Simulation summary

Task: estimate the DFT (PBEsol) result for the (100) facet of tetragonal Y2O2Te (yttrium oxytelluride) (I4/mmm, tetragonal) (7.8 Å thick).
Answer: VBM depth below vacuum 2.93 eV

Q: What does r2SCAN meta-GGA give for a two-dimensional structure of Ge2SSe3 (remark: doubtful)?
A: The VBM depth below vacuum is 5.73 eV.

Q: What does DFT (PBE) give for a sheet of MnP2SnSe4S2?
A: The VBM depth below vacuum is 4.85 eV.

Task: estimate the DFT (PBEsol) result for a (010)-oriented monoclinic Hg2Mg2Te5Zn surface (Cm, monoclinic) (4.5 Å thick).
Answer: VBM depth below vacuum 5.44 eV

Task: estimate the DFT (PBEsol) result for a (100)-oriented orthorhombic In2STe surface (Pmn21, orthorhombic) (8.4 Å thick).
Answer: VBM depth below vacuum 5.35 eV

Task: estimate the DFT (PBEsol) result for the (10-10) surface of hexagonal diamond Si (P63/mmc) (10.0 Å film, hydrogen-capped).
Answer: VBM depth below vacuum 4.52 eV

Q: What does DFT (PBEsol) give for a (11-20)-oriented rhombohedral Al5As3P2 surface (R3m, rhombohedral) (4.0 Å thick)?
A: The VBM depth below vacuum is 5.79 eV.

Task: estimate the TPSS result for the (100) surface of Cd2ZnS2Se (I-4m2) (6.1 Å film).
Answer: VBM depth below vacuum 5.58 eV

Q: What does HSE06@PBE give for a neutral S-on-Te antisite in a sheet of STeW (36-atom supercell) (remark: doubtful)?
A: The VBM depth below vacuum is 4.62 eV.

Q: What does DFT (PBEsol) give for the (100) surface of Ag2HgSiTe4 (I-42m) (9.4 Å film)?
A: The VBM depth below vacuum is 5.18 eV.

Task: estimate the DFT (PBEsol) result for a (010)-oriented orthorhombic CdCoF4 surface (Cmmm, orthorhombic) (6.9 Å thick).
Answer: VBM depth below vacuum 5.51 eV

Task: estimate the r2SCAN meta-GGA result for the (110) surface of InGaP2 (Pmn21) (3.6 Å film).
Answer: VBM depth below vacuum 4.85 eV

Q: What does DFT (PBE) give for a two-dimensional structure of ZrSe2 (zirconium diselenide)?
A: The VBM depth below vacuum is 5.63 eV.

Task: estimate the DFT (PBEsol) result for a (110)-oriented tetragonal O4SiW surface (I41md, tetragonal) (8.7 Å thick).
Answer: VBM depth below vacuum 4.76 eV

Q: What does PBE+rVV10L give for a (110)-oriented CsCl-type cesium iodide surface (Pm-3m, cubic) (16.5 Å thick)?
A: The VBM depth below vacuum is 4.96 eV.
When CsI (Pm-3m) is measured, the ionisation energy is 6.45 eV (photoelectric threshold).

Q: What does DFT (PBEsol) give for the (001) surface of monoclinic HfO2 (P21/c) (5.3 Å film) (remark: doubtful: a label or description may not fit the structure that was computed)?
A: The VBM depth below vacuum is 7.13 eV.

Task: estimate the PBE0@PBE result for a sheet of orthorhombic GeS (Pnma) (1 layer).
Answer: VBM depth below vacuum 5.64 eV
Measurements on GeS (orthorhombic (GeS-type, Pnma)) find an ionisation energy of 5.7 eV (photoemission).

Q: What does rev-vdW-DF2 give for a two-dimensional structure of orthorhombic MoSe3TeW (Pmn21, orthorhombic) (2 ML) (remark: doubtful)?
A: The VBM depth below vacuum is 5.50 eV.

Q: What does DFT-LDA give for a two-dimensional structure of rhombohedral MoSeTe (R3m, rhombohedral) (3 ML) (remark: doubtful)?
A: The VBM depth below vacuum is 5.71 eV.

Task: estimate the DFT-LDA result for a two-dimensional structure of orthorhombic SSeSn2 (Pmc21, orthorhombic) (4 ML) (remark: doubtful).
Answer: VBM depth below vacuum 4.72 eV

Task: estimate the DFT-LDA result for a two-dimensional structure of rhombohedral Bi2GeTe4 (R-3m, rhombohedral) (1-layer).
Answer: VBM depth below vacuum 5.27 eV

Task: estimate the DFT-LDA result for a two-dimensional structure of orthorhombic MoO6W (Pmn21, orthorhombic) (2 ML).
Answer: VBM depth below vacuum 8.10 eV

Task: estimate the DFT (PBEsol) result for a (010)-oriented orthorhombic GeO4Sn surface (Cmmm, orthorhombic) (13.1 Å thick).
Answer: VBM depth below vacuum 7.47 eV

Task: estimate the revPBE result for a two-dimensional structure of BN (boron nitride).
Answer: VBM depth below vacuum 5.85 eV

Task: estimate the DFT (PBEsol) result for a two-dimensional structure of SnSe2 (tin(IV) selenide).
Answer: VBM depth below vacuum 5.98 eV

Task: estimate the DFT (PBE) result for the (110) surface of zinc-blende ZnS (F-43m) (7.7 Å film).
Answer: VBM depth below vacuum 6.10 eV
As measured, the (110) surface of ZnS (F-43m) has an ionisation energy of 7.5 eV ((110) face, photoemission).

Q: What does HSE06 hybrid DFT give for a (11-20)-oriented trigonal Ga2InN4Sc surface (P3m1, trigonal) (8.4 Å thick)?
A: The VBM depth below vacuum is 5.55 eV.

Task: estimate the DFT (PBE) result for a (11-20)-oriented rhombohedral Ge3Si surface (R3m, rhombohedral) (7.9 Å thick hydrogen-passivated film).
Answer: VBM depth below vacuum 4.37 eV

Q: What does r2SCAN+rVV10 give for a (001)-oriented tetragonal CdCs2F4 surface (I4/mmm, tetragonal) (22.3 Å thick)?
A: The VBM depth below vacuum is 5.86 eV.

Q: What does r2SCAN meta-GGA give for the (010) surface of MgHf2O5 (Cmcm) (10.4 Å film)?
A: The VBM depth below vacuum is 7.47 eV.

Task: estimate the PBE0@PBE result for a (0001)-oriented beta-silicon nitride surface (5.8 Å thick).
Answer: VBM depth below vacuum 7.46 eV

Q: What does DFT (PBE) give for the (110) surface of AlN (F-43m) (6.2 Å film)?
A: The VBM depth below vacuum is 5.73 eV.
Measurements on AlN (P63mc) find an ionisation energy of 9.5 eV (air-exposed epitaxial film, unchanged after sputter and anneal, synchrotron ARUPS).